First-principles data

TaW2Ag (Fm-3m) by r2SCAN+SOC => volume 16.6 Å³/atom
monoclinic ordered Cd0.5Zn0.5Se0.75Te0.25 (C2) by PET-MAD-S 1.6 (machine-learned potential) => shear modulus (Hill average) 20.55 GPa, Young's modulus (Hill average) 54.25 GPa, Poisson's ratio (Hill average) 0.320, longitudinal speed of sound in a polycrystal 3.746 km/s, transverse speed of sound in a polycrystal 1.927 km/s, elastic Debye temperature 214.2 K
SrHOF (P63mc), +3% shear strain between [1-100] and [11-20] by mBJ (remark: doubtful) => hole mass (harmonic mean over directions) 9.070 m_e
rhombohedral CaMgAg3AuIn2 (R-3m) by SevenNet-0 (machine-learned potential) => volume 20.9 Å³/atom
rhombohedral Ti3NiS6 (R-3) by GFN1-xTB (tight binding) (remark: doubtful: it relaxed to a cell whose proportions differ from the given one's by over 8%) => volume 17.1 Å³/atom; vs measured: volume 16.95 Å³/atom (diffraction)
orthorhombic Ni2In3Bi (Fmm2) by BEEF-vdW => volume 20.4 Å³/atom
tetragonal UCo5Si3 (P4/mmm), under biaxial strain of +1.5% in the (001) plane by PBEsol => net magnetic moment 0.62 μB/atom
monoclinic Lu6TeSSe (Cm), lattice fixed to that of Sc6TeSSe by PBEsol => mean distance to the nearest neighbour 2.684 Å, mean distance from the Lu site to its first shell of neighbours 2.874 Å
monoclinic Ca2Si3O8 (C2/m), under biaxial strain of -1% in the (001) plane by HSE06 => onset of strong absorption (10 per μm) 8.127 eV, reflectance at 589 nm 6.682 %, refractive index at 589 nm 1.697, extinction coefficient at 589 nm 0.000, refractive index at 193 nm 1.857, extinction coefficient at 193 nm 0.000
orthorhombic BiNSe2F6 (Cmmm) by LDA (remark: doubtful: it relaxed to a cell whose proportions differ from the given one's by over 8%) => calculated band gap 0.00 eV
Al8P5Bi3 (Amm2) by r2SCAN => formation energy -0.37 eV/atom
MnPdSeS3 (Cm), on the lattice of MnNiSeS3 by r2SCAN+rVV10 => calculated band gap 0.00 eV